Computed values

We ran PET-OMat-S (machine-learned potential) on Co6AgIrAl8 (Pm-3m, cubic) and found that its mean atomic volume is 12.5 A^3/atom.
When FeB2 (P63/mmc) is calculated with GGA-PBEsol, the mean atomic volume is 7.5 A^3/atom. In the lab, FeB2 (P6/mmm) shows a volume of 8.12 Å³/atom (diffraction).
We ran HSE on In2Al2PAs3 (P3m1) and found that its mean atomic volume is 24.9 A^3/atom.
When PtPd4Cu4 (I4/mmm, tetragonal) is calculated with PET-OMat-S (machine-learned potential), the mean atomic volume is 13.9 A^3/atom.